First-principles data

Calculations on PtCrF6 (P-31c) with DFT (PBEsol) yield a magnetic moment of 0.50 μB/atom.

Calculations on Ga4ZnMnO8 (F-43m) (-2% biaxial strain in the (111) plane) with DFT (r2SCAN) yield a magnetic moment of 0.36 μB/atom.

With RPA@PBEsol, we obtain for PdCo2Ni (P3m1) (remark: doubtful: it includes the strain energy of another functional's geometry) a formation energy of 0.04 eV/atom.

Calculations on YHfPt2 (P4/mmm) with revTPSS (remark: doubtful) yield a density of states within about 0.2 eV of the Fermi level of 0.752 states/eV per atom.

Calculations on CoPt6Sn (P4/mmm) with N12 yield a density of states within about 0.2 eV of the Fermi level of 1.130 states/eV per atom, a spin polarisation near the Fermi level of -31.30 % and a largest spin moment on one atom of 1.996 μB.

With HSE06@PBE, we obtain for IrTe6I3 (R-3c) a calculated band gap of 1.29 eV.

With DFT (PBEsol), we obtain for ZrPdF6 (R-3) (at 4.5 GPa) a volume of 13.0 Å³/atom.

With DFT (r2SCAN), we obtain for Ag2BeGeS4 (I-42m) an elastic constant C33 of 119.7 GPa, an elastic constant C44 of 29.96 GPa, a Poisson's ratio (Hill average) of 0.336, a longitudinal speed of sound in a polycrystal of 4.870 km/s, a transverse speed of sound in a polycrystal of 2.421 km/s and an elastic Debye temperature of 299.3 K.

With hybrid DFT (HSE06), we obtain for InRuF6 (R-3m) (remark: not the ground state; doubtful: it includes the strain energy of another functional's geometry) a formation energy of -1.89 eV/atom.

When C48H20Cl4 (P-1) is measured, a = 4.074, b = 14.151, c = 14.771 Å (single crystal, 200 K, single-crystal X-ray diffraction, on the paper's own axes). Calculations on C48H20Cl4 (P-1) with r2SCAN+D3(BJ) yield a lattice constant b of 14.01 Å, a lattice constant c of 14.70 Å, a density of 1.643 g/cm³, a mean distance to the nearest neighbour of 1.241 Å, a shortest distance from H to its first shell of neighbours of 1.075 Å and a longest distance from H to its first shell of neighbours of 1.084 Å.

Calculations on GaBPAs (R3m) with DD-RSH-CAM yield a calculated band gap of 1.31 eV.

Calculations on CdZnCs2As2 (P-4m2) with DFT (PBEsol) yield a formation energy of -0.40 eV/atom.

Calculations on Zn17Y2 (R-3m) (+2.4% biaxial strain in the (0001) plane) with optB86b-vdW yield a density of states within about 0.4 eV of the Fermi level of 0.267 states/eV per atom, an energy relative to the unstrained cell of 9.792 meV/atom and a mean in-plane stress, positive in tension of 4.243 GPa.

Calculations on NiPd2CoFe4 (I4/mmm) (+1.2% biaxial strain in the (001) plane) with EAM (force field) yield an energy relative to the unstrained cell of 1.160 meV/atom and a mean in-plane stress, positive in tension of 1.163 GPa.

With PET-OMat-S (machine-learned potential), we obtain for Co2Ta (Fd-3m) (-1.5% biaxial strain in the (001) plane) an energy relative to the unstrained cell of 6.669 meV/atom and a mean in-plane stress, positive in tension of -5.760 GPa.

With DFT (PBEsol), we obtain for La5CoSn (P4/mmm) (-3.6% biaxial strain in the (001) plane) (remark: doubtful) a density of states within about 0.2 eV of the Fermi level of 1.161 states/eV per atom.

Calculations on In4CuNi2 (R-3m) (on the lattice of Ni2CuSn4) with r2SCAN+rVV10 yield a density of states within about 0.2 eV of the Fermi level of 0.502 states/eV per atom.

Calculations on W4HfSe5Te5 (P3m1) with hybrid DFT (HSE06) yield a calculated band gap of 0.00 eV.

With optPBE-vdW, we obtain for HfZrSeS5 (Pm) a hole mass (harmonic mean over directions) of 0.693 m_e.

With hybrid DFT (HSE06), we obtain for BiAs3Se6 (P21/m) a shortest distance from Bi to its first shell of neighbours of 2.749 Å and a longest distance from Bi to its first shell of neighbours of 3.829 Å.

Calculations on BiCo2AsS2 (P21) (on the lattice of Ir2BiAsS2) with PBEsol+U yield a hole mass (harmonic mean over directions) of 0.348 m_e.

Calculations on GaSnAgF6 (P3) (+0.75% biaxial strain in the (0001) plane) with rev-vdW-DF2 yield a volume of 13.9 Å³/atom.

With HSE06+D3, we obtain for GaIn7Te3Se5 (P3m1) (at 3 GPa) a calculated band gap of 0.77 eV.

With rev-vdW-DF2, we obtain for PF3 (Ama2) an electron effective mass of 2.13 m_e.

Calculations on Zn2MgCl6 (C2/m) (-0.75% biaxial strain in the (001) plane) with DFT (r2SCAN) yield a calculated smallest direct gap of 5.239 eV.

With DD-r2SCANH, we obtain for AsOF (Cc) (+3% biaxial strain in the (100) plane, other dimensions held) a calculated band gap of 7.60 eV.

With DFT (r2SCAN), we obtain for Ga5InAl2As7Sb (Pm) a formation energy of -0.41 eV/atom.

With B1WC, we obtain for ReTe2Cl12 (P-1) (+1.2% uniaxial strain along [001]) a calculated band gap of 2.09 eV.

With hybrid DFT (HSE06), we obtain for TiCrMn2S6 (R3) (remark: not the ground state; doubtful: it includes the strain energy of another functional's geometry) a formation energy of -1.04 eV/atom.

With TM, we obtain for SnHf4Se8Te2 (P3m1) a density of states within about 0.4 eV of the Fermi level of 0.151 states/eV per atom.

Experiment gives Mg0.25Zn0.75S (alloy, P63mc) a band gap of 3.95 eV (film, 300 K, optical transmission). With HISS, we obtain for ordered Mg0.25Zn0.75S (P-43m) a calculated smallest direct gap of 4.128 eV, a hole mass (harmonic mean over directions) of 0.464 m_e, a shear modulus (Hill average) of 32.10 GPa, a Young's modulus (Hill average) of 84.43 GPa, an elastic constant C11 of 102.2 GPa and an elastic constant C12 of 63.08 GPa.

Calculations on Ni7Ir (Fm-3m) with DFT (r2SCAN) yield a magnetic moment of 0.73 μB/atom.